Simulation summary

formula & space group & system & theory & average volume per atom [Å³ per atom] & experiment \\
\hline
AlSbSrTe4 & P-1, triclinic & - & r²SCAN & 38.0 & - \\
alpha-titanium nitride iodide & - & - & rev-vdW-DF2 & 20.8 & volume 20.68 Å³/atom (diffraction) \\
Ag2O3P & P-31m, trigonal & - & r2SCAN+rVV10 & 12.9 & - \\
KMn3NiO8 & R-3m, rhombohedral & - & r2SCAN+U & 14.2 & - \\
MgTi10H8 & Immm & - & GGA-PBE & 10.7 & - \\
Pd2HgSb2 & P3m1 & no spin & r2SCAN+rVV10 & 21.7 & - \\
CoFeO(AsO4) & C2/c & - & r²SCAN & 11.8 & - \\
Li4In & R-3m & - & r²SCAN & 18.5 & - \\
CsO8W2Y & P4/nnc, tetragonal & - & HSE & 16.2 & - \\
AgSH (silver hydrosulfide) & Ama2, orthorhombic & - & r²SCAN & 17.8 & - \\
AgBrF4 & I4/mcm, tetragonal & - & r²SCAN & 15.2 & - \\
Ba3Zr2Os2O12 & Pn-3m & - & r²SCAN & 14.1 & - \\
Be3Mn2Si & R-3m, rhombohedral & - & r²SCAN & 9.8 & - \\
Ca3Lu4Pt3 & P63mc, hexagonal & - & GGA-PBE & 26.8 & - \\
AgO6P2 & P21/c, monoclinic & - & r²SCAN & 14.1 & - \\
Chevrel-phase KMo6S8 & - & - & r²SCAN & 19.7 & - \\